Task: estimate the optB86b-vdW result for C2CrTa (space group P4/mmm, tetragonal).
Answer: net spin moment 0.5 μB/atom

Task: estimate the r²SCAN result for NaNbO9V3 (space group Pmn21, orthorhombic).
Answer: theoretical gap between occupied and unoccupied bands at the sampled k-points (may overestimate the band gap, reported as 0 below 0.1 eV) 0.25 eV

Task: estimate the PET-OMAD-S (machine-learned potential) result for berthierite (FeS4Sb2) (+2.4% biaxial strain in the (001) plane).
Answer: elastic strain energy 7.213 meV atom⁻¹ and mean in-plane stress σ∥ (positive = tensile) 2.399 GPa

Q: What does GFN1-xTB (tight binding) give for Al3As2P (space group P3m1, trigonal) (+3% shear strain between [11-20] and [0001])?
A: The elastic strain energy is 1.583 meV atom⁻¹ and the τ is 0.784 GPa.

Q: What does PBE give for hcp Fe (+3% uniaxial strain along [11-20], other dimensions held) (remark: doubtful)?
A: The N(E) within ~0.2 eV of EF is 1.329 states/eV per atom, the Fermi-surface average of vF is 3.448 10⁵ m/s, the elastic strain energy is 13.93 meV atom⁻¹ and the applied uniaxial stress (σ > 0 for tension) is 14.19 GPa.

Task: estimate the r2SCAN+rVV10 result for Sn2Al (space group I4/mmm) (-1.5% uniaxial strain along [110]).
Answer: theoretical band gap Eg 0.0 eV

Q: What does PBEsol give for InZn (space group Pm-3m, cubic)?
A: The atomic volume is 20 A^3/atom.

Q: What does PBE+D3(BJ) give for Te2Zr (space group Cmce, orthorhombic)?
A: The N(E) within ~0.4 eV of EF is 0.364 states/eV per atom.

Task: estimate the MACE-MPA-0 (machine-learned potential) result for CN3Ti4 (space group Cmmm, orthorhombic) (+2.4% uniaxial strain along [001]).
Answer: elastic strain energy 7.675 meV atom⁻¹ and applied uniaxial stress (σ > 0 for tension) 10.51 GPa

Measurements on TiO2 (anatase, I41/amd) at ambient pressure find a smallest direct gap of 3.98 eV (experiment quoted from earlier work).
Q: What does GFN1-xTB (tight binding) give for anatase TiO2 (space group I41/amd) (at 4 GPa)?
A: The theoretical smallest valence-to-conduction band gap at the same k-point is 1.751 eV.

Task: estimate the rigid-ion Morse (force field) result for Mg5O7Zn2 (space group C2/m, monoclinic) (remark: without LO-TO splitting).
Answer: ω_max(Γ) 682 cm⁻¹

Task: estimate the PBE+D3(BJ) result for B4In2N3P3 (space group Amm2, orthorhombic) (at 6 GPa).
Answer: longest center-to-vertex distance in the In coordination polyhedron 2.218 angstrom and change in cell volume -12.41 %